Calculated properties

HfGeO₄ (Cmmm)
functional: PBE
orientationally averaged electronic relative permittivity εr,∞: 4.712
directionally averaged long-wavelength refractive index: 2.171

L10 NiFe (P4/mmm), -0.5% biaxial strain in the (001) plane
functional: PET-OMat-S (machine-learned potential)
lowest optical phonon frequency at Γ (imaginary shown as negative): 203.2 cm⁻¹

gold nickel selenide (AuNiSe₂) (Amm2)
functional: LAK
electronic density of states near the Fermi level (within about 0.4 eV): 0.742 states/eV per atom

GaAl₂BN₄ (P3m1)
functional: PET-OMAD-S (machine-learned potential)
volume per atom: 9.6 A^3/atom

tungsten molybdenum sulfide (W₂MoS₆) (P3m1), biaxially strained by +3% in the (0001) plane
functional: r2SCAN+D3(BJ)
out-of-plane strain normal to (0001): -1.521 %

LaZnSbSe (P4/nmm)
functional: PBE
lowest optical phonon frequency at Γ (imaginary shown as negative): 38.89 cm⁻¹

PdIn (Pm-3m)
functional: PBEsol
formation energy from the elements: -0.52 eV atom⁻¹
measured: formation enthalpy -122.8 kJ/mol (powder, 320 K, liquid-tin solution calorimetry)

calcium molybdenum iron silicide (Ca₂MoFeSi₂) (P4̄m2)
functional: optB88-vdW
magnetic moment: 0.36 Bohr magnetons per atom

zinc-blende CdTe, at the lattice parameters of HgTe
functional: PBEsol
remark: without LO-TO splitting
highest phonon wavenumber at q = 0 (without LO–TO splitting): 137 cm⁻¹
measured: unstrained CdTe (F-43m): highest zone-centre phonon 141 cm⁻¹ (Raman scattering)

InGa₃Se₃S (P3m1), uniaxial [0001] strain of +1.5%, laterally clamped
functional: PBE0
calculated minimum direct band gap: 2.445 eV

GeSi2 (P3m1), -3% uniaxial strain along [0001]
functional: PBEsol
energy difference ΔE with respect to the unstrained lattice: 10.03 meV per atom
σ (uniaxial, tension positive): -5.076 GPa

Pd-Hg-Zn compound PdHg₂Zn (Pmm2), biaxially strained by +3% in the (001) plane
functional: PET-OMat-S (machine-learned potential)
volume per atom: 19.1 A^3/atom

NaSbTe₂ (P4/mmm)
functional: PBE+D3(BJ)
formation energy from the elements: -0.36 eV atom⁻¹

ScTeCl, freestanding sheet
functional: PBE
ionization energy: 6.90 eV

indium aluminum arsenide (In₃Al₂As₅) (Imm2)
functional: PBEsol
K0: 62 GPa

Ga₆TeSe₂S₃, freestanding sheet
functional: optB88-vdW
remark: doubtful
E_vac − E_CBM: 4.10 eV

Ir-Cu compound IrCu₅ (C2/m)
functional: PBEsol
avg. NN distance at the Ir site (12 neighbors): 2.580 Å

HfSTe, freestanding sheet
functional: PBEsol
unit cell dimension a: 3.731 Å
average nearest-neighbor distance: 2.635 Å
thickness d from the bottommost to the topmost atom: 3.201 Å
shortest Hf–X distance (X in the first shell): 2.515 Å
longest Hf bond length in the first coordination shell: 2.515 Å

hafnium zirconium selenide (Hf₂ZrSe₆) (P3̄m1)
functional: PBEsol
remark: doubtful: the gap is so narrow that the bands may be crossed or inverted
calculated minimum direct band gap: 0.913 eV

rock-salt ZrN (Fm-3m)
functional: PBEsol
elastic stiffness coefficient c44: 121.8 GPa
Poisson's ratio (Hill): 0.253
polycrystalline longitudinal sound velocity: 8.079 km/s
shear sound speed (polycrystalline): 4.649 km/s
Debye temperature from elastic wave velocities: 675.5 K
measured: C44 138 GPa (295 K, neutron scattering), Poisson's ratio 0.25, Debye temperature 515 K (B1, calorimetric, computed per mole of metal atoms, not per mole of all atoms, low-temperature specific heat)

scandium gallium aluminum nitride (ScGaAl₂N₄) (Pm), biaxially strained by -1.6% in the (001) plane
functional: HSE06
calculated Eg: 4.41 eV

yttrium vanadium oxide (YVO₃) (Imma), uniaxial strain ε = -1% along [010]
functional: PBEsol
volume per atom: 11.0 A^3/atom
measured: unstrained YVO3 (Pnma): volume 11.14 Å³/atom (diffraction)

tantalum oxide (Ta₂O₅) (Pmm2), uniaxial [100] strain of -1.5%, laterally clamped
functional: PBEsol
hole effective mass (harmonic mean over directions): 1.829 mₑ

Re₄S₃Se₄Te (Cm)
functional: LDA
remark: doubtful: it includes the strain energy of another functional's geometry
formation energy from the elements: -0.33 eV atom⁻¹